First-principles data

Q: What does PET-OMAD-S (machine-learned potential) give for Sc2In3N5 (R3m)?
A: The formation energy is -0.69 eV/atom.

Task: estimate the PBEsol result for AlCuEr (#189).
Answer: lattice constant a 6.937 Å, lattice constant c 3.961 Å, density 7.779 g/cm³, mean distance to the nearest neighbour 2.701 Å and shortest distance between two atoms 2.566 Å
When AlCuEr (P-62m) is measured, a = 6.976, c = 4.016 Å (296 K, X-ray diffraction).

Q: What does PBEsol give for CaLaO6Ti2 (#155)?
A: The density of states within about 0.4 eV of the Fermi level is 0.288 states/eV per atom.

Task: estimate the r²SCAN result for the (10-11) surface of Ca5Pb3 (#193) (13.0 Å thick layer).
Answer: mean distance to the nearest neighbour 3.178 Å, distance between the film's outermost nuclei 12.43 Å and shortest distance between two atoms 3.083 Å

Task: estimate the r²SCAN result for the (111) surface of Cl6ReTl2 (#225) (22.5 Å thick layer) (remark: not the ground state).
Answer: largest spin moment on one atom 2.036 μB

Task: estimate the BEEF-vdW result for a neutral Al-on-Ir antisite in IrRh4Al5 (P4/mmm) (40-atom cell, from the pure elements) (remark: doubtful: it includes the strain energy of another functional's geometry).
Answer: formation energy 2.53 eV

Task: estimate the PBEsol result for In3Ga2AlP4Sb2 (Cm).
Answer: formation energy -0.16 eV/atom

Q: What does r²SCAN give for CTaZr (#10)?
A: The density is 10.17 g/cm³, the mean distance to the nearest neighbour is 2.207 Å, the mean distance from Zr to its 3 nearest neighbours is 2.323 Å and the mean distance from Ta to its 3 nearest neighbours is 2.173 Å.

Q: What does WC give for Ge2Ir3Sc3Si (#157)?
A: The density of states within about 0.4 eV of the Fermi level is 0.346 states/eV per atom.

Q: What does GAM give for a neutral hafnium vacancy (V_Hf) in Hf2RhTi3 (#166) (periodic cell with 24 atoms)?
A: The density of states within about 0.4 eV of the Fermi level is 1.382 states/eV per atom.

Q: What does DSH give for a lanthanum dopant on a calcium site (La_Ca) in Ca2F2Te (#139) (1 out of 10)?
A: The theoretical widest gap near the Fermi level is 1.751 eV, the theoretical gap between filled and empty levels is 1.418 eV, the net spin moment of the cell is 1 μB and the largest spin moment on one atom is 0.212 μB.

Task: estimate the DD-RSH-CAM result for HfN4O6Ti5 (#8).
Answer: theoretical widest gap near the Fermi level 3.547 eV and theoretical gap between filled and empty levels 3.547 eV

Task: estimate the PBEsol result for the (001) surface of AgBS2 (#15) (6.9 Å thick layer).
Answer: ionization energy 6.12 eV

Task: estimate the SCAN result for lithium selenate (#91).
Answer: volume 9.6 Å³/atom
When Li2SeO4 (R-3) is measured, the volume is 12.41 Å³/atom (diffraction).

Q: What does HSE06 give for F substituting for O (site 1 of 11) in Magnéli phase Ti6O11 (P-1) (1 in 22)?
A: The density of states within about 0.4 eV of the Fermi level is 0.096 states/eV per atom, the spin polarisation near the Fermi level is 82.75 %, the net spin moment of the cell is 5 μB and the largest spin moment on one atom is 0.657 μB.

Q: What does PBEsol+U give for a chlorine dopant on an oxygen site (Cl_O) (site 1 of 2) in FeMg2O6Ta (#146) (16.7% Cl-doped) (remark: not the ground state)?
A: The theoretical gap between filled and empty levels is 2.954 eV.

Task: estimate the PBEsol result for an aluminum dopant on a tin site (Al_Sn) (site 2 of 3) in IrLa2Ni3Sn4 (#21) (1 out of 12).
Answer: density of states within about 0.4 eV of the Fermi level 0.657 states/eV per atom

Q: What does vdW-DF2 give for Mg4Zn3 (R-3)?
A: The density of states within about 0.4 eV of the Fermi level is 0.319 states/eV per atom.

Q: What does HSE06 give for neutral interstitial lithium (Li_i) in HC2N3 (#36) (72-atom cell, chemical potentials of the pure elements) (remark: doubtful: it includes the strain energy of another functional's geometry)?
A: The formation energy is 3.68 eV.

Q: What does LDA give for Pt substituting for Li in RbLiCrO4 (P63) (1 in 6)?
A: The net spin moment of the cell is 1 μB and the largest spin moment on one atom is 0.837 μB.

Q: What does TM give for Al2MoNb (#99)?
A: The volume is 16.1 Å³/atom.

Task: estimate the PBEsol result for Bi substituting for Sn in Pt9ZnSn2 (P4/mmm) (1 in 8).
Answer: substitution energy 1.36 eV

Q: What does LDA give for a zirconium dopant on an yttrium site (Zr_Y) (site 2 of 2) in Ga4Y3Zn2 (#12) (1 out of 9) (remark: doubtful: it includes the strain energy of another functional's geometry)?
A: The substitution energy is 0.29 eV.

Q: What does PBEsol give for a silicon dopant on an aluminum site (Si_Al) in AlLaNi (#14) (1 out of 8)?
A: The density of states within about 0.4 eV of the Fermi level is 0.628 states/eV per atom.